{"compound": "ZnSnO3", "space_group": "C2/m", "system": "+1.5% uniaxial strain along [001]", "expt.": "unstrained ZnSnO3 (R-3): band gap = 3.7 eV (powder, optical absorption)", "method": "PBE", "theoretical lowest direct band-gap energy E_dir [eV]": 0.720}
{"compound": "Sn3S2Se", "space_group": "I4/mmm", "system": "on the lattice of Pb3S2Se", "method": "PET-OMat-S (machine-learned potential)", "lowest zone-centre optic mode frequency (negative when imaginary) [cm^-1]": -97.00}
{"compound": "LiLaVAs2", "space_group": "Pmmm", "system": "biaxially strained by +3.6% in the (100) plane", "method": "PBEsol", "D(E) averaged from about 0.2 eV below to about 0.2 eV above E_F [states/eV per atom]": 0.696, "electron spin polarization in an energy window around E_F [%]": 28.61, "largest atomic spin magnetic moment [Bohr magnetons]": 1.791, "average in-plane stress (tensile positive) [GPa]": 3.641}
{"compound": "NbWMo2S8", "space_group": "Imm2", "system": "biaxially strained by -0.5% in the (010) plane", "method": "PBE+D3(BJ)", "mean atomic volume [Å³ per atom]": 17.4}
{"compound": "Cu3Au-type Ni3Pt", "system": "biaxially strained by +1.5% in the (001) plane", "method": "PET-OMat-S (machine-learned potential)", "mean atomic volume [Å³ per atom]": 12.3}
{"compound": "GeSe", "space_group": "P63/mmc", "expt.": "GeSe (Pnma): formation enthalpy = -50.3 kJ/mol (298.15 K)", "method": "rVV10", "formation energy [eV/atom]": -0.19}
{"compound": "SrCo2As2", "space_group": "I4/mmm", "method": "MACE-MPA-0 (machine-learned potential)", "formation energy [eV/atom]": -0.62}
{"compound": "AuAgSe", "space_group": "Pmmm", "system": "at p = 15 GPa", "method": "PBEsol", "mean atomic volume [Å³ per atom]": 19.9}
{"compound": "ordered Sn0.25Si0.25Ge0.5", "space_group": "Pm", "system": "biaxially strained by +1.5% in the (100) plane", "method": "PW91", "D(E) averaged from about 0.4 eV below to about 0.4 eV above E_F [states/eV per atom]": 0.066}
{"compound": "GaAlP2", "space_group": "P3m1", "system": "at 1.5 GPa", "method": "PBE", "cell length a [Å]": 3.860, "c [Å]": 6.352, "density [g/cm^3]": 3.215, "mean nearest-neighbour distance [Å]": 2.367, "distance from aluminum to the closest atom in its first coordination shell [Å]": 2.364, "maximum distance from Al to its first-shell neighbors [Å]": 2.378}
{"compound": "CaAl2Si2-type BaCd2As2", "method": "vdW-DF", "lowest zone-centre optic mode frequency (negative when imaginary) [cm^-1]": 55.72}
{"compound": "beta-Y2Si2O7", "system": "(100)-plane biaxial strain: -3%, cell clamped out of plane", "method": "SevenNet-l3i5 (machine-learned potential)", "strain energy per atom [meV atom⁻¹]": 22.63, "average in-plane stress (tensile positive) [GPa]": -9.339}
{"compound": "ordered In0.5Ga0.25Al0.25Sb", "space_group": "Pmm2", "system": "biaxially strained by +1% in the (001) plane", "method": "PBEsol", "cell length a [Å]": 4.520, "unit-cell edge length b [Å]": 9.041, "c [Å]": 6.257, "density [g/cm^3]": 5.282, "mean nearest-neighbour distance [Å]": 2.716, "distance from indium to the closest atom in its first coordination shell [Å]": 2.808}
{"compound": "Ti6AlSiC4", "space_group": "P-6m2", "system": "+2% uniaxial strain along [1-100], other dimensions held", "method": "PET-OMat-S (machine-learned potential)", "strain energy per atom [meV atom⁻¹]": 4.812, "σ (uniaxial, tension positive) [GPa]": 6.106}
{"compound": "ScPS4", "space_group": "I-4", "method": "PBE", "remark": "without LO-TO splitting", "highest-frequency Γ mode without LO–TO splitting [cm^-1]": 517}
{"compound": "ScBa2TaO6", "space_group": "Amm2", "method": "r2SCAN", "remark": "doubtful", "conduction-band effective mass [m_0]": 0.67}
{"compound": "BaPbZr2O6", "space_group": "Amm2", "method": "AM05", "conduction-band effective mass [m_0]": 0.60}
{"compound": "YNi2B2C", "space_group": "I4/mmm", "method": "MS2", "remark": "doubtful", "D(E) averaged from about 0.2 eV below to about 0.2 eV above E_F [states/eV per atom]": 0.498}
{"compound": "rhombohedral Sb", "space_group": "R-3m", "method": "LDA", "remark": "doubtful", "D(E) averaged from about 0.2 eV below to about 0.2 eV above E_F [states/eV per atom]": 0.063}
{"compound": "Fe", "space_group": "I4/mmm", "expt.": "Fe (bct, I4/mmm): saturation moment per atom = 2.2 μB (40 K, 0.8 nm film on MgO(001), Au capped, polarised neutron reflection)", "method": "r2SCAN", "net magnetic moment μ [μB/atom]": 0.00}
{"compound": "BaSrTi2O6", "space_group": "R3m", "method": "PBEsol", "formation energy [eV/atom]": -3.27}
{"compound": "ordered AlP0.5As0.5", "space_group": "P3m1", "system": "under uniaxial strain of +2% in the [0001] direction", "method": "RPBE", "harmonic average of the effective mass of holes over crystal directions [m_0]": 0.338, "strain energy per atom [meV atom⁻¹]": 3.671, "σ (uniaxial, tension positive) [GPa]": 2.610}
{"compound": "ordered In0.5GaAl0.5O3", "space_group": "Cm", "system": "biaxially strained by +1.6% in the (001) plane", "method": "PBE", "mean atomic volume [Å³ per atom]": 12.0}
{"compound": "PtCu", "space_group": "P3m1", "system": "biaxially strained by +1.5% in the (0001) plane", "method": "r2SCAN", "theoretical energy band gap [eV]": 0.00}
{"compound": "B2 RuZr", "space_group": "Pm-3m", "method": "PBEsol", "D(E) averaged from about 0.2 eV below to about 0.2 eV above E_F [states/eV per atom]": 0.297, "average v_F [10⁵ m/s]": 6.348, "isotropic shear modulus μ (Hill approximation) [GPa]": 85.00, "VRH Young's modulus [GPa]": 223.2, "elastic stiffness c11 [GPa]": 356.8, "elastic stiffness c12 [GPa]": 120.3}
{"compound": "rock-salt VC", "space_group": "Fm-3m", "expt.": "density = 5700 kg/m³, a = 4.15 Å (NaCl type)", "method": "PBEsol", "density [g/cm^3]": 5.932, "mean nearest-neighbour distance [Å]": 2.065, "cell length a [Å]": 4.131, "average of the 6 shortest interatomic distances from the V site [Å]": 2.065}
{"compound": "GaScN2", "space_group": "P-4m2", "method": "SCAN", "mean atomic volume [Å³ per atom]": 12.9}
{"compound": "TiNb7N8", "space_group": "Pmmm", "method": "PBEsol", "mean atomic volume [Å³ per atom]": 10.4}
{"compound": "Sr2In2AlPb", "space_group": "P3m1", "method": "PBEsol", "theoretical energy band gap [eV]": 0.00}
{"compound": "GdIrIn4", "space_group": "P21/m", "method": "PBE+U", "formation energy [eV/atom]": -0.37}
{"compound": "fluorite-type Al2Cu", "system": "biaxially strained by -1.5% in the (001) plane", "expt.": "unstrained Al2Cu (θ, I4/mcm): density = 4.27 g/cm³", "method": "PBEsol", "density [g/cm^3]": 4.221, "mean nearest-neighbour distance [Å]": 2.467, "distance from aluminum to the closest atom in its first coordination shell [Å]": 2.467, "maximum distance from Al to its first-shell neighbors [Å]": 2.467, "relative change in the (001) interplanar spacing [%]": 1.345}
{"compound": "Hf4TaC5", "space_group": "R-3m", "method": "PBEsol", "cell length a [Å]": 3.229, "c [Å]": 39.62, "density [g/cm^3]": 13.29, "mean nearest-neighbour distance [Å]": 2.272, "distance from hafnium to the closest atom in its first coordination shell [Å]": 2.279, "maximum distance from Hf to its first-shell neighbors [Å]": 2.312}